Computed values

1. ZrGeO$_{4}$ in R-3m, [1-100]–[0001] shear strain: +1.2%: GGA-PBEsol calculated smallest valence-to-conduction band gap at the same k-point 4.603 eV
2. LaAlO3 in Imma: PBE0@PBE calculated smallest valence-to-conduction band gap at the same k-point 6.356 eV; vs experiment: LaAlO3 (rhombohedral perovskite, R-3c): band gap 5.5 eV (single crystal, 300 K, VUV optical absorption)
3. Ga$_{2}$AlN$_{3}$ in P3m1, +1.6% biaxial (10-10) strain at constant perpendicular cell length: HSE06@PBE calculated smallest valence-to-conduction band gap at the same k-point 3.362 eV; vs experiment: Ga2AlN3 (alloy, P63mc): band gap 4.09 eV (film, photoluminescence peak)
4. BaCaW$_{2}$O$_{8}$ in I-4: PBE0@PBE calculated smallest valence-to-conduction band gap at the same k-point 6.867 eV
5. Cs$_{2}$TaNbO$_{6}$ in P4/mmm: HSE06 calculated smallest valence-to-conduction band gap at the same k-point 2.473 eV
6. MgCdF4 in Cmmm, -0.5% biaxial strain in the (001) plane: HSE06@PBE calculated smallest valence-to-conduction band gap at the same k-point 6.542 eV
7. Cd$_{2}$STe in P3m1: SCAN calculated smallest valence-to-conduction band gap at the same k-point 0.363 eV
8. InSc3O6 in Cm, +3.6% biaxial strain in the (010) plane: LDA calculated smallest valence-to-conduction band gap at the same k-point 3.113 eV
9. Si$_{3}$CO$_{8}$ in C2, (001) plane strained biaxially by +1.5%: LDA calculated smallest valence-to-conduction band gap at the same k-point 5.684 eV
10. HfZr2TiO8 in Cmmm, -1% biaxial strain in the (001) plane: HSE06 calculated smallest valence-to-conduction band gap at the same k-point 4.179 eV
11. WMoTe4, sheet: GGA-PBEsol calculated smallest valence-to-conduction band gap at the same k-point 1.178 eV
12. MgCdS2 in R-3m: HSE06@PBE calculated smallest valence-to-conduction band gap at the same k-point 2.572 eV
13. Ba$_{2}$SrTi$_{3}$O$_{9}$ in Cmmm: RPBE calculated smallest valence-to-conduction band gap at the same k-point 1.959 eV
14. HfWO$_{5}$ in I4mm, constrained to the TiWO$_{5}$ lattice: GGA-PBEsol calculated smallest valence-to-conduction band gap at the same k-point 1.582 eV
15. KNa$_{2}$CuO$_{2}$ in I4mm: GW (G0W0@PBE) calculated smallest valence-to-conduction band gap at the same k-point 3.733 eV
16. rock-salt CsF, (001) plane strained biaxially by +3%: HSE06@PBE calculated smallest valence-to-conduction band gap at the same k-point 7.564 eV
17. ZrGeSi$_{2}$O$_{8}$ in C2/m, (001) plane strained biaxially by +0.8%: GW (G0W0@PBE) calculated smallest valence-to-conduction band gap at the same k-point 4.927 eV
18. ScPb$_{2}$NbO$_{6}$ in Amm2, (100) plane strained biaxially by +1%: HSEsol calculated smallest valence-to-conduction band gap at the same k-point 3.796 eV; vs experiment: unstrained ScPb2NbO6 (alloy, Pm-3m): band gap 3.2 eV (optical absorption edge)
19. BaCdBiF in P4/nmm, ε_[001] = +2%, uniaxial: PBE0@PBE calculated smallest valence-to-conduction band gap at the same k-point 1.510 eV
20. SnSi2O6 in C222, at 2 GPa: GGA-PBEsol calculated smallest valence-to-conduction band gap at the same k-point 3.342 eV
21. SnGeSiN$_{4}$ in Pm, (001) plane strained biaxially by -2%: GGA-PBE calculated smallest valence-to-conduction band gap at the same k-point 1.561 eV
22. LiAgGa$_{2}$S$_{4}$ in I-42m: HSE06@PBE calculated smallest valence-to-conduction band gap at the same k-point 2.597 eV
23. SnGeSe$_{2}$, 2D form, +3.2% in-plane uniaxial strain perpendicular to the shortest lattice vector: HSE06 (remark: doubtful: the k-points may have missed a band edge, or a crossing of bands) calculated smallest valence-to-conduction band gap at the same k-point 1.568 eV
24. MoSeTe in P-6m2: PBE0@PBE calculated smallest valence-to-conduction band gap at the same k-point 1.816 eV
25. Ga$_{5}$Al$_{3}$Se$_{8}$ in P3m1, [1-100]–[0001] shear strain: +2.25%: HSE06@PBE calculated smallest valence-to-conduction band gap at the same k-point 1.950 eV
26. RbLiClBr in R3m: B3LYP calculated smallest valence-to-conduction band gap at the same k-point 5.986 eV
27. open-framework Si (Si24) in Cmcm: GFN1-xTB (tight binding) calculated smallest valence-to-conduction band gap at the same k-point 0.542 eV; vs experiment: smallest direct gap 1.51 eV (single crystal, optical absorption)
28. Cd$_{3}$SeTe$_{2}$ in P3m1: AM05 calculated smallest valence-to-conduction band gap at the same k-point 0.309 eV
29. Ge$_{3}$SiO$_{8}$ in C2/m, ε_[001] = -1.6%, uniaxial: r²SCAN calculated smallest valence-to-conduction band gap at the same k-point 3.182 eV
30. Sc$_{2}$SeTe$_{2}$ in R-3m: SCAN calculated smallest valence-to-conduction band gap at the same k-point 1.172 eV
31. InGaN$_{2}$ in R-3m: PBE+rVV10L calculated smallest valence-to-conduction band gap at the same k-point 0.515 eV; vs experiment: In0.5Ga0.5N (alloy, wurtzite, P63mc): band gap 1.75 eV (film, 295 K, optical absorption)
32. Pb$_{2}$SSe in P3m1: LDA calculated smallest valence-to-conduction band gap at the same k-point 0.835 eV; vs experiment: PbS0.5Se0.5 (alloy, Fm-3m): band gap 0.33 eV (300 K)